Measurements on BaO (Fm-3m) find a band gap of 3.95 eV. When NaCl-type barium oxide (start: r²SCAN) is calculated with GW (G₀W₀@r2SCAN), the calculated band gap is 3.85 eV. When BaTeO4 (space group P21/c) is calculated with HSE, the calculated band gap is 4.23 eV. We ran r²SCAN on TiV8 (space group No. 139) and found that its calculated band gap is 0.00 eV. We ran HSE on RbBi4Se7 (space group No. 12) and found that its calculated band gap is 1.43 eV. We ran G0W0 with spin-orbit coupling on K2AsH (space group No. 63) and found that its calculated band gap is 2.64 eV. When InGa3Se4 (space group No. 186) is calculated with HSE, the calculated band gap is 1.68 eV. We ran GW (G₀W₀@r2SCAN) on Na2O2·8H2O (space group No. 15) and found that its calculated band gap is 7.40 eV. We ran r²SCAN on CaNi (space group No. 63) and found that its calculated band gap is 0.00 eV. When CoBe3 (space group No. 225) is calculated with r²SCAN, the calculated band gap is 0.00 eV. We ran r²SCAN on HfZrO4 (space group P21/c) and found that its calculated band gap is 4.28 eV. Experimentally, BiSiTe3 (R-3) has a band gap of 0.25 eV (infrared absorption edge). We ran HSE06+D3 on BiSiTe3 (space group No. 162) and found that its calculated band gap is 0.82 eV. We ran r2SCAN+rVV10 on Y4Ge3 (space group I-43d) and found that its calculated band gap is 0.00 eV.